First-principles data

| Formula | Space group | System | Theory | Remark | Result | experiment |
|---|---|---|---|---|---|---|
| titanium orthosilicate | Cmmm | biaxially strained by +0.5% in the (001) plane | DFT-HSE06 | - | computed band gap 2.66 eV | - |
| LiLaBi2 | P4/nmm | uniaxially strained by +1.5% along [110] | DFT-r2SCAN | - | computed band gap 0.00 eV | - |
| orthorhombic perovskite barium titanium oxide | - | pressure: 5 GPa | rSCAN | - | computed smallest direct gap 2.539 eV | BaTiO3 (tetragonal, P4mm) at ambient pressure: smallest direct gap 3.05 eV (single crystal, 298 K, from k^2 extrapolation, optical absorption edge) |
| monoclinic gallium sesquisulfide | - | - | DFT-r2SCAN | - | computed band gap 2.52 eV | band gap 2.8 eV |
| Nb3WO8 | Immm | - | DFT-PBEsol | - | lattice constant a 5.660 Å; lattice constant b 6.967 Å; lattice constant c 6.990 Å; density 7.116 g/cm³; mean distance to the nearest neighbour 1.998 Å; shortest distance from Nb to its first shell of neighbours 1.995 Å | - |
| ordered In0.5Ga0.5N | P3m1 | - | DFT-PBEsol | - | density 6.606 g/cm³; mean distance to the nearest neighbour 1.993 Å; lattice constant a 3.351 Å; lattice constant c 5.493 Å; mean distance from the Ga site to its first shell of neighbours 1.926 Å | - |
| WMo3S5Se3 | Pm | +4.5% shear strain between [010] and [001] | PBE+D3(BJ) | without LO-TO splitting | highest zone-center phonon 448 cm-1 | - |
| In3GaP2As2 | Cm | biaxially strained by +2% in the (001) plane | PBE0 | doubtful: the step to a band edge, which was taken from another method's bands, may not hold here | computed smallest direct gap 0.838 eV | - |
| AgGaSeS | I212121 | -1% biaxial strain in the (001) plane | DFT-PBEsol | - | hole mass (harmonic mean over directions) 0.222 m_e; energy relative to the unstrained cell 0.941 meV/atom; mean in-plane stress, positive in tension -0.617 GPa | - |
| Cs2PtC2 | P-3m1 | uniaxially strained by +4.5% along [0001] | DFT-PBE | - | computed smallest direct gap 1.660 eV | - |
| zinc-blende AlP | F-43m | - | DFT (LDA) | - | lattice constant a 5.434 Å; density 2.399 g/cm³; mean distance to the nearest neighbour 2.353 Å; shortest distance from P to its first shell of neighbours 2.353 Å; longest distance from P to its first shell of neighbours 2.353 Å | a = 5.462 Å (single crystal, grown from gallium solution, X-ray diffraction), density 2.42 g/cm³ |
| ordered InCl0.5I0.5 | Amm2 | - | rev-vdW-DF2 | - | electron effective mass 0.25 m_e | - |
| Pd2AuAg | C2/m | - | PET-OMat-S (machine-learned potential) | - | formation energy -0.09 eV/atom | - |
| Y2InGaO6 | P-6m2 | - | MS2 | doubtful: it includes the strain energy of another functional's geometry | formation energy -2.71 eV/atom | - |
| Rh | Fm-3m | - | DFT-PBE | - | volume 14.2 Å³/atom | volume 13.75 Å³/atom (diffraction) |
| thallous oxide | - | two-dimensional (2D) nanosheet | DFT-PBEsol | - | electron affinity 4.12 eV | - |